r²SCAN predicts that cubic Ba2SrWO6 [F-43m, no. 216] has a heat of formation of -2.75 eV per atom.

r²SCAN gives hexagonal Li3Fe6Ge4 [P6/mmm, no. 191] a heat of formation of 0.03 eV per atom.

r²SCAN gives hexagonal MnPt3 [P6_3/mmc, no. 194] a volume of 15.1 Å³ per atom. In experiments on MnPt3 (Pm-3m), the volume is 14.80 Å³/atom (diffraction).

HSEsol gives monoclinic ordered Mg0.75Zn0.25Se [Cm, no. 8] a total magnetic moment per atom of 0.00 Bohr magnetons per atom.

r2SCAN+rVV10 predicts that monoclinic Ba3In2P4 [C2/c, no. 15] has a volume of 29.9 Å³ per atom.

r2SCAN+rVV10 gives orthorhombic Rb2HgTe2 [Ibam, no. 72] a volume of 41.0 Å³ per atom.

HSE06 gives alpha-plumbous fluoride a computed minimum direct energy gap of 5.36 eV. In experiments on PbF2 (cubic, Fm-3m), the band gap is 5.0 eV.

r²SCAN gives tetragonal LiMgBN2 [I-4m2, no. 119] a mass density of 1.85 g/cm³, an energy relative to competing phases of -17 meV per atom and a cohesion energy of 4.89 eV per atom. Experiment gives LiMgBN2 (tetragonal) a density of 1.81 g/cm³ (X-ray density).

HSEsol predicts that CsRbNaSb [P-3m1] has a computed band-gap energy of 0.96 eV.

r2SCAN+U gives monoclinic Co2Cr2O7 [C2/m, no. 12] a maximum atomic magnetic moment μ_max of 2.54 Bohr magnetons, a Js of 0.00 T and an energy change from FM to the most stable non-FM ordering of -21 meV per magnetic atom.

GGA-PBE gives hexagonal HfBeSi [P6_3/mmc, no. 194] a modulus of rigidity of 118.5 GPa and a tensile modulus of 280 GPa.

HSE06 predicts that orthorhombic RbEuBr3 [Pnma, no. 62] has a computed minimum direct energy gap of 3.27 eV.